## hexagonal Sm2BiSb [P-6m2], spin-paired calculation
r2SCAN results
density: 8.00 g/cm³
states at Fermi level: 0.13 per eV per atom

## orthorhombic Er3Co2Ge3 [Cmcm]
r2SCAN results
volume: 18 Å³/atom

## orthorhombic BaIrSi [Cmce]
r2SCAN results
shear modulus: 25 GPa
Young's modulus: 68 GPa

## cubic Co4AlSi3 [Im-3m]
r2SCAN results
density: 6.79 g/cm³
energy above competing phases: 46 meV/atom
cohesive energy: 5.02 eV/atom
states at Fermi level: 0.14 per eV per atom

## monoclinic Sc2NiSi2 [C2/m]
r2SCAN results
magnetic moment: 0.1 μB/atom

## SrCa2P2 [P-3m1], (0001) surface
r2SCAN results
ionization potential: 3.1 eV

## Ca2Pd6Si [R-3m], (0001) surface
r2SCAN results
surface energy: 1.2 J/m2

## trigonal Hf2CS2 [P-3m1]
HSE06 results
computed band gap: 0.0 eV

## Hf5Pt2In4 [Pnma]
r2SCAN results
formation energy: -0.6 eV/atom

## trigonal Tl2WO6 [P321]
HSE06 results
computed least direct gap: 2.36 eV

## orthorhombic KReO3 (010) [Cmmm]
r2SCAN results
surface energy: 0.4 J/m2

## LiTlZn2O4 [Pmn21]
DD-RSH-CAM with spin-orbit coupling results
computed band gap: 2.9 eV

## orthorhombic CrTi2O5 [Cmcm]
r2SCAN results
shear modulus: 85 GPa
Young's modulus: 223 GPa

## cubic Nb2IF4 (100) [Im-3m]
r2SCAN+rVV10 results
work function: 4.6 eV

## cubic Rb2LiGdH6 [Fm-3m]
r2SCAN+U ΔSCF, scaled to measurement results
estimated energy of Ce³⁺'s lowest 4f-5d absorption: 2.16 eV

## orthorhombic caesium graphite [Cmmm]
r2SCAN results
density: 2.99 g/cm³
energy above competing phases: 11 meV/atom
cohesive energy: 6.91 eV/atom
states at Fermi level: 0.25 per eV per atom

## monoclinic zirconium oxide [C2/m]
r2SCAN results
bulk modulus: 171 GPa
experiment: ZrO2 (phase not stated): bulk modulus = 212 GPa

## monoclinic Sr3Nd4O9 [C2/m]
r2SCANh results
formation energy: -3.3 eV/atom

## orthorhombic Cs4Mg3As2S2 [Cccm]
HSE06+D3 results
computed band gap: 2.7 eV

## tetragonal Mn2Co2RhSb2 [P-4m2]
r2SCAN results
largest atomic moment: 3.78 μB
magnetisation: 0.00 T
size of the spin polarisation at Fermi level: 0.00 %
lead of parallel spins over the best other order: -10 meV per magnetic atom

## orthorhombic ScMoAl [Pnma]
r2SCAN results
density: 5.04 g/cm³
energy above competing phases: 127 meV/atom
cohesive energy: 4.64 eV/atom
states at Fermi level: 0.72 per eV per atom

## Na3Y4AgSe6S2 [P2/m]
HSE06 results
computed band gap: 2.5 eV

## orthorhombic Pr2NiSn6 [Cmmm]
r2SCAN results
formation energy: -0.5 eV/atom

## ScPt2In2 [Pmmn], (011) surface
r2SCAN results
work function: 3.6 eV

## monoclinic KVTeO5 [P2_1/c]
r2SCAN+rVV10 results
density: 4.16 g/cm³
energy above competing phases: -18 meV/atom
cohesive energy: 4.87 eV/atom

## orthorhombic bismuth(III) telluride [Pnma]
r2SCAN+D4 results
volume: 36 Å³/atom
experiment: Bi2Te3 (R-3m): volume = 33.95 Å³/atom (diffraction)

## orthorhombic indium sesquioxide (013) [Pnma]
r2SCAN results
remark: perhaps lowered by a distortion
surface energy: 0.9 J/m2

## tetragonal FeAl2Te4 [I-4]
HSE06 results
computed band gap: 2.1 eV

## orthorhombic LiCrF6 [Pna2_1]
r2SCAN+U+rVV10 results
remark: the magnetic order is undecided
magnetic moment: 0.1 μB/atom

## monoclinic Si6C6H7 [Cm]
r2SCAN results
formation energy: -0.2 eV/atom

## Ti3O3N2 [Cmcm], neutral Ti vacancy
r2SCAN results
change of the net moment by a vacancy: 0.00 μB

## cubic Li4Ir7As6 [Im-3m]
r2SCAN results
density: 11.84 g/cm³
energy above competing phases: -26 meV/atom
cohesive energy: 4.83 eV/atom
states at Fermi level: 0.28 per eV per atom